cubic perovskite CsPbBr$_3$ / PBE / volume per atom 43.3 Å³ per atom; vs experimental value: volume = 40.45 Å³/atom (diffraction)
rock-salt LaP / PBE / volume per atom 27.7 Å³ per atom; vs experimental value: volume = 27.34 Å³/atom (diffraction)
YCoGa5 (space group P4/mmm), at 3 GPa / PBE / volumetric change -3.198 %
rhombohedral PbRe$_2$O$_6$ (space group R-3m), +2.4% strain applied along the [0001] axis / PBE / lattice constant a 10.61 Å / lattice constant c 11.58 Å / ρ$_{calc}$ 8.944 g cm⁻³ / mean NN distance 2.006 Å / shortest Re nearest-neighbour distance 1.885 Å / d$_{max}$ from Re to its first coordination shell 2.072 Å; vs experimental value: unstrained PbRe2O6 (rhombohedral phase I, R-3m): a = 10.37, c = 11.118 Å (300 K, hexagonal setting, powder XRD)
Sb2AlP2As (space group Cm) / MACE-MPA-0+D3(BJ) (machine-learned potential) (remark: doubtful: it relaxed to a cell whose proportions differ from the given one's by over 8%; without LO-TO splitting) / highest-frequency Γ mode without LO–TO splitting 420 cm-1
cubic PbSi$_3$C$_4$ (space group P-43m) / PBEsol / hole effective mass (harmonic mean over directions) 0.616 m_e / polycrystalline shear modulus in the Voigt-Reuss-Hill approximation 133.9 GPa / modulus of elasticity (Hill average) 324.5 GPa / highest phonon frequency at q = 0 for the cell used in the calculation 745.2 cm-1 / energy relative to the Amm2 ordering -32.27 meV/atom
tetragonal Nb$_5$Si$_3$ (space group I4/mcm), +2% biaxial strain parallel to (001) / PBE / electronic DOS in a window of about ±0.4 eV centered on the Fermi energy 0.444 states/eV per atom
orthorhombic Co$_3$Pd (space group Imm2), nonmagnetic calculation / r2SCAN / electronic DOS in a window of about ±0.4 eV centered on the Fermi energy 2.503 states/eV per atom
tetragonal MgAl (space group P4/mmm) / PBEsol / volume per atom 18.9 Å³ per atom
monoclinic Cd$_2$CuGeO$_4$ (space group Cm) / PBEsol / E$_{form}$ -0.90 eV per atom
monoclinic BaSb$_2$ (space group C2/m) / PET-OMat-S (machine-learned potential) / E − E(P21/m) 54.46 meV/atom
orthorhombic ordered SiZr$_{0.5}$Ti$_{0.5}$O$_4$ (space group Pmm2) / MACE-MPA-0 (machine-learned potential) / E$_{form}$ -2.75 eV per atom
orthorhombic GeSi$_2$O$_6$ (space group C222), -1.6% strain applied along the [100] axis / MACE-MPA-0 (machine-learned potential) / strain energy 1.491 meV/atom / σ$_{uniaxial}$ (tensile > 0) -1.982 GPa
Ga2SbAs (space group P-4m2), -3% biaxial strain in the (100) plane / LDA / strain energy 20.12 meV/atom / average of the two in-plane principal stresses (tension taken as positive) -4.255 GPa
orthorhombic Fe$_2$PtPd (space group Pmmm) / MACE-MPA-0 (machine-learned potential) / minimum optical phonon frequency ω$_{min}$ at the Γ point (imaginary modes negative) 92.90 cm-1
lithiophilite (LiMnPO$_4$) / PBE (remark: not the ground state) / volume per atom 11.0 Å³ per atom; vs experimental value: volume = 10.81 Å³/atom (diffraction)
Mo3Se4Te2, sheet / PET-MAD-S 1.6 (machine-learned potential) (remark: doubtful: it includes the strain energy of another functional's geometry) / E$_{form}$ -0.34 eV per atom
orthorhombic LaMnFe (space group Imma) / MACE-MPA-0 (machine-learned potential) / volume per atom 17.8 Å³ per atom
trigonal Ta$_2$CoCuSn$_2$ (space group P3m1) / LAK / volume per atom 17.4 Å³ per atom
monoclinic ordered Sn$_{0.25}$Ge$_{0.75}$Se (space group Pm), +3% biaxial strain parallel to (001) / LDA (VWN) / calculated direct gap E$_g$,dir 0.825 eV
GeSSe, two-dimensional (2D) nanosheet, fixed SnSSe cell / MS2 (remark: doubtful) / VBM depth below vacuum 6.96 eV
monoclinic Ru$_2$Co$_2$NiSi$_{10}$ (space group Cm), under biaxial strain of +3% in the (001) plane, other dimensions fixed / PBEsol / mean NN distance 2.366 Å / shortest Co nearest-neighbour distance 2.343 Å / d$_{max}$ from Co to its first coordination shell 2.401 Å
beta-Ti / PBEsol / volume per atom 16.6 Å³ per atom; vs experimental value: volume = 17.68 Å³/atom (298 K, diffraction)
Al4Sb3P (space group P-43m) / PBE / E$_{form}$ -0.23 eV per atom